Computed values

| Compound | Symmetry | measured | Functional | Average volume per atom [A^3/atom] |
|---|---|---|---|---|
| Sn4Se4I | I4/m | - | r²SCAN+rVV10 | 30.0 |
| CuInSeS | I212121 | - | r2SCAN meta-GGA | 22.8 |
| orthorhombic sodium metatantalate | Pnma | volume 11.74 Å³/atom (diffraction) | HSE06 hybrid DFT | 11.8 |
| 2H-TaS2 | P63/mmc | volume 19.18 Å³/atom (diffraction) | rev-vdW-DF2 | 19.6 |
| Cs10Mo6N15 | R-3c | - | r2SCAN meta-GGA | 23.1 |
| β-bismuth trioxide | - | volume 16.88 Å³/atom (diffraction) | r²SCANh | 17.3 |
| TaW5 | Cmmm | - | r2SCAN meta-GGA | 16.2 |
| Y3Ni3Sb4 | I-43d | - | DFT (PBEsol) | 20.5 |
| LiZn3Ga | P21/m | - | r2SCAN meta-GGA | 14.7 |
| Ce3GeTe2 | C2/m | - | r2SCAN meta-GGA | 32.3 |
| CaAgBi | P63mc | - | r²SCAN+rVV10 | 26.1 |
| half-Heusler ScNiSb | F-43m | - | r²SCAN+rVV10 | 18.5 |
| Na2Nb4O11 | R-3c | Na2Nb4O11 (C2/c): volume 12.01 Å³/atom (diffraction) | r²SCANh | 11.9 |
| CeZr6O14 | Pmm2 | - | r²SCANh | 11.5 |
| orthorhombic calcium dihydride | - | volume 11.98 Å³/atom (diffraction) | optB86b-vdW | 11.6 |
| calcium hexafluoroplatinate(IV) (CaPtF6) | R-3 | volume 14.64 Å³/atom (diffraction) | r2SCAN meta-GGA | 14.6 |
| lithium zinc orthogermanate (Li2ZnGeO4) | Pc | - | r²SCAN+rVV10 | 10.7 |
| SrNi2(AsO4)2 | R-3 | - | r²SCAN+U | 12.1 |
| Er2AlS | Cmcm | - | HSE06 hybrid DFT | 22.1 |
| ScTiSn | P4/nmm | - | r²SCAN+rVV10 | 21.4 |
| KCu4S3 | P4/mmm | - | r2SCAN meta-GGA | 17.3 |
| AgIn2SbTe2 | I-4m2 | - | HSE06 hybrid DFT | 34.5 |
| MgHf3N4 | I4/mmm | - | r2SCAN meta-GGA | 11.3 |
| Hf2TaMn3 | P63/mmc | - | DFT (PBEsol) | 15.1 |